formula & space group & case & functional & calculated band gap [eV] & experiment \\
\hline
zincblende boron phosphide & F$\bar{4}$3m & uniaxially strained by +1.2% along [111] & DFT (PBEsol) & 1.08 & unstrained BP (F-43m): band gap = 2.0 eV (298 K) \\
tetragonal yttrium thiophosphate & I$\bar{4}$ & - & HSE06@PBE & 2.52 & - \\
trigonal MgZnO$_2$ & P3m1 & (0001) biaxial strain, ε = +1.5% & HSE06@PBE & 3.58 & Mg0.5Zn0.5O (alloy): band gap = 4.5 eV (film, metastable solid solution) \\
Pt2Si & I4/mmm & at 4 GPa & r2SCAN meta-GGA & 0.00 & - \\
diamond cubic tin & - & under an applied pressure of 1.5 GPa & r2SCAN+rVV10 & 0.00 & Sn (Fd-3m) at ambient pressure: band gap = 0 eV (at an unstated temperature) \\
wurtzite AlSb & P63mc & - & r2SCANh & 1.85 & AlSb (F-43m): band gap = 1.63 eV (300 K, bulk) \\
Cu3Al2RhO6 & C2/m & - & HSEsol & 3.16 & - \\
rutile MgF2 & P42/mnm & - & GW (G0W0@LDA) & 11.69 & band gap = 12.4 eV (reflectance) \\
K2Te & Fm-3m & +1% uniaxial strain along [001] & HSE06@PBE & 2.83 & - \\
SiGe & Imm2 & - & WC & 0.00 & Si0.5Ge0.5 (alloy, amorphous): optical gap = 1.45 eV (film, hydrogenated a-Si,Ge:H, about 50 at.% Ge, glow discharge, Tauc plot) \\
zinc-blende CdS & F-43m & -3.6% biaxial strain in the (001) plane & revTPSS & 1.13 & unstrained CdS (sphalerite, F-43m): band gap = 2.4 eV \\
wurtzite beryllium oxide & P6$_3$mc & (0001) biaxial strain, ε = -1.5% & DFT (PBEsol) & 7.73 & unstrained BeO (P63mc): band gap = 10.5 eV \\
rocksalt lithium fluoride & - & (111) biaxial strain, ε = +1% & PBEsol0 & 11.90 & unstrained LiF (NaCl structure, Fm-3m): band gap = 13.6 eV \\
rocksalt strontium oxide & - & (111) in-plane biaxial strain of +1%, no out-of-plane cell relaxation & HSE06@PBE & 5.01 & unstrained SrO (Fm-3m): band gap = 5.7 eV \\
rhombohedral ScGaN$_2$ & R$\bar{3}$m & - & rSCAN & 1.84 & - \\
zincblende cadmium selenide & F$\bar{4}$3m & - & HSE06 hybrid DFT & 1.59 & band gap = 1.7 eV (zincblende, 300 K) \\